First-principles data

| Compound | Theory | Energy of Mn²⁺'s emission [eV] |
|---|---|---|
| monoclinic ZnSiO₃ pyroxene | a hybrid's calculation of manganese's light (HSE06 ΔSCF on r2SCAN+U's structure, scaled to measurement) | 1.839 |